We ran DFT (LDA) on manganese aluminum (Pm-3m, No. 221) ((110) biaxial strain, ε = -0.5%) and found that its net spin moment is 0.9 Bohr magnetons per atom.
We ran DFT-r2SCAN on Na3AlF6 (I4/mmm) (at 5 GPa) and found that its average electron effective mass is 0.62 m_e.
We ran B3LYP on Mg2O8Si2Sn (C2/m, No. 12) and found that its calculated Eg (direct) is 6.168 eV.
When BCo6Sn2 (P-62m, No. 189) is calculated with PET-OMat-S (machine-learned potential), the volume per atom is 13 A^3/atom.
When 2H-CuO2Y (P63/mmc, No. 194) (-4.5% biaxial strain in (0001), no Poisson relaxation) is calculated with evGW0@r2SCAN, the calculated band gap is 4.0 eV. Measurements on unstrained CuO2Y (phase not stated) find an optical gap of 3.5 eV.
When IKNiO6 (P312, No. 149) (+2.4% [0001] uniaxial strain) is calculated with DFT-HSE06, the length of lattice vector c is 6.266 angstrom, the density ρ is 4.044 g/cm³, the mean distance to the closest neighbouring atom is 1.967 angstrom, the min. O–1NN distance is 1.863 angstrom and the mean lateral strain ε_lat is -0.167 %.
When LiNaS4V2 (P-3m1, No. 164) (lattice fixed to that of NaLiTa2S4) is calculated with DFT-HSE06, the Debye temperature (elastic) is 480.2 K.
We ran rVV10 on carbon diselenide (P42/mnm, No. 136) (P = 4 GPa, starting from P41212) and found that its volume per atom is 24 A^3/atom.
When As2BaSb (C2/m, No. 12) (at 4 GPa) is calculated with DFT-r2SCAN, the density of states within about 0.2 eV of the Fermi energy is 0.088 states/eV per atom.
We ran DFT-r2SCAN on O'3-NaNiO2 (C2/m) (-0.75% biaxial strain in the (001) plane) and found that its maximum local spin moment is 0.841 μ_B, its E(ε) − E(0) is 1.181 meV per atom and its direction-averaged in-plane stress σip (positive for tension) is -2.464 GPa. In the lab, unstrained NaNiO2 (monoclinic Jahn-Teller distorted layered structure, C2/m) shows an ordered moment of 1 μB (powder, for Ni, neutron diffraction).
When Co3Ge3Pd2 (P3m1, No. 156) is calculated with DFT-PBEsol, the volume per atom is 13 A^3/atom.
We ran r2SCAN+rVV10 on NbRu4Ta (P-3m1, No. 164) (lattice fixed to that of TaNbCo4) and found that its density of states within about 0.4 eV of the Fermi energy is 0.766 states/eV per atom.
When strontium hexafluorotitanate (R-3m, No. 166) is calculated with BLYP, the calculated band gap is 4.4 eV.
When AuBa2Bi3Pd4 (P-4m2, No. 115) is calculated with AM05, the volume per atom is 25 A^3/atom.
When Fe5Pt2Rh (P3m1, No. 156) is calculated with DFT-PBEsol, the volume per atom is 13 A^3/atom.
We ran rVV10 on C6H9N3S2 (P21, No. 4) ((001) biaxial strain, ε = +2.4%) and found that its volume per atom is 12 A^3/atom.